r2SCAN+SOC gives orthorhombic Sr₄SiGeO₈ (F222, orthorhombic) (+0.75% shear strain between [100] and [001]) an energy difference ΔE with respect to the unstrained lattice of 0.073 meV/atom and a shear stress of 0.201 GPa.

EAM (force field) gives orthorhombic Ti₃WPd₂ (Cmmm, orthorhombic) (at 3 GPa) (remark: doubtful: it relaxed to a cell whose proportions differ from the given one's by over 8%) an average volume per atom of 16.6 A^3/atom.

G0W0+BSE predicts that trigonal RbK₂Cl₃ (P3̄m1, trigonal) has an exciton binding energy (lowest direct state) of 1.128 eV, an energy of the first bright exciton of 7.243 eV and a refractive index at 589 nm including excitonic effects of 1.562.

LDA predicts that tetragonal Pt₂NiGa (P4/mmm, tetragonal) has a N(E) within ~0.2 eV of EF of 0.921 states/eV per atom, a Fermi velocity averaged over the Fermi surface of 2.813 10⁵ m/s and a maximum site-projected spin moment of 0.001 μB.

r2SCAN gives trigonal InGa₃PSb₃ (P3m1, trigonal) (on the lattice of InGa3PAs3) a N(E) within ~0.2 eV of EF of 0.114 states/eV per atom.

PBEsol+D4 predicts that monoclinic KHF (C2/m, monoclinic) has a low-frequency dielectric constant of 4.8.

PBEsol predicts that orthorhombic WMo₂VC₄ (Pmm2, orthorhombic) has an intrinsic resistivity at 300 K of 22.5 μΩ cm.

HSE06 gives rhombohedral Pb₃SiGe₄ (R3m, rhombohedral) (on the lattice of Sn3SiGe4) a calculated energy gap of 0.00 eV.

HSE06+BSE gives orthorhombic CsRb₃C₄N₄ (Fmm2, orthorhombic) an exciton binding energy (lowest direct state) of 3.281 eV, an energy of the first bright exciton of 3.740 eV and a refractive index at 589 nm including excitonic effects of 1.571.

PET-OMAD-S (machine-learned potential) gives Ruddlesden-Popper Sr2TiO4 (I4/mmm) (+1% biaxial strain in the (110) plane) (remark: without LO-TO splitting) a highest optical phonon frequency at Γ of 535 cm^-1. In the lab, unstrained Sr2TiO4 (I4/mmm) shows a highest zone-centre phonon of 578 cm⁻¹ (powder, Raman).

PBEsol gives trigonal Ga₃B₃As₄Sb₂ (P3m1, trigonal) an average volume per atom of 19.5 A^3/atom.

MACE-MPA-0 (machine-learned potential) gives monoclinic ordered Mg₀.₇₅Cd₀.₂₅O (C2/m, monoclinic) an average volume per atom of 10.7 A^3/atom.

r2SCAN+D3(BJ) predicts that RaSrO2 (R-3m) has a highest Gamma-point phonon wavenumber of the calculated cell of 408.3 cm^-1.

r2SCAN predicts that orthorhombic B₂NP (Pmc2₁, orthorhombic) has a maximum distance from B to its first-shell neighbors of 1.684 angstrom.

r2SCANh gives wurtzite aluminium nitride (P6₃mc, hexagonal) (+1.5% shear strain between [0001] and [1-100]) a calculated energy gap of 5.70 eV. Experiment gives unstrained AlN (2H, P63mc) a band gap of 6.2 eV (direct).

PET-OMat-S (machine-learned potential) predicts that trigonal SrInAs (P3m1, trigonal) has a lowest zone-centre optic mode frequency (negative when imaginary) of 98.23 cm^-1, a mean κ_lat (T = 300 K) of 2.944 W/(m·K), a lattice thermal conductivity perpendicular to the c axis at 300 K of 3.121 W/(m·K), a κL along the c axis at 300 K of 2.590 W/(m·K) and a κl,avg (300 K, no isotope scattering) of 2.947 W/(m·K).

DD-r2SCANH predicts that tetragonal CdBe₄S₄Se (I4̄m2, tetragonal) has a calculated smallest direct gap of 4.401 eV.

PBEsol gives orthorhombic HfTaCoNi (Amm2, orthorhombic) a polycrystalline transverse sound velocity of 2.299 km s⁻¹ and a Debye characteristic temperature from elastic data of 313.6 K.

LDA predicts that orthorhombic LaYGa₂ (Amm2, orthorhombic) has a calculated energy gap of 0.00 eV.

PET-OMat-S (machine-learned potential) predicts that wurtz-kesterite CZSiS (+1% uniaxial strain along [100]) has an energy difference ΔE with respect to the unstrained lattice of 0.718 meV/atom and a uniaxial tensile stress (negative in compression) of 1.298 GPa.

HSEsol predicts that K3NaN4Br2 (Cm) has a calculated energy gap of 0.00 eV.

SevenNet-0 (machine-learned potential) gives orthorhombic Ba₂MgCdPt₄In₂ (C222, orthorhombic) a polycrystalline transverse sound velocity of 1.258 km s⁻¹ and a Debye characteristic temperature from elastic data of 146.2 K.

BEEF-vdW predicts that monoclinic CoNiTe₄ (P2/m, monoclinic) has a N(E) within ~0.4 eV of EF of 0.519 states/eV per atom.

r2SCAN gives orthorhombic SrYCuSe₃ (Cmcm, orthorhombic) an average volume per atom of 24.5 A^3/atom.

vdW-DF-cx gives monoclinic PtPdSe₄ (C2/m, monoclinic) (+1.5% biaxial strain in the (100) plane, other dimensions held) a N(E) within ~0.2 eV of EF of 0.355 states/eV per atom.

r2SCAN predicts that tetragonal PdNiGe (P4/nmm, tetragonal) has an average volume per atom of 13.5 A^3/atom.

optB86b-vdW+U gives monoclinic Hg₂MoWO₈ (C2, monoclinic) a me* of 0.77 m_e.

r2SCAN gives Si4C3Ge (I-42m) a unit-cell parameter a of 4.664 angstrom, a unit cell dimension c of 9.226 angstrom, a mass density of 3.656 g/cc and a mean nearest-neighbor separation of 1.967 angstrom.

HSE06 predicts that cubic PdNiSb (F4̄3m, cubic) has a lowest zone-centre optic mode frequency (negative when imaginary) of 136.5 cm^-1.

r2SCAN predicts that orthorhombic BaPbLu₄O₈ (Amm2, orthorhombic) (+3% biaxial strain in the (001) plane) has a maximum distance from Pb to its first-shell neighbors of 2.388 angstrom and a lattice strain Δd/d0 of the (001) planes of -2.445 %.

r2SCAN+D3(BJ) gives tetragonal CsLiOsO₄ (I4̄, tetragonal) (remark: doubtful) an average high-frequency dielectric constant of 2.777 and a zero-frequency electronic refractive index (directional average) of 1.667.

OFR2 gives tetragonal PdCu₄ (I4/m, tetragonal) a calculated energy gap of 0.00 eV.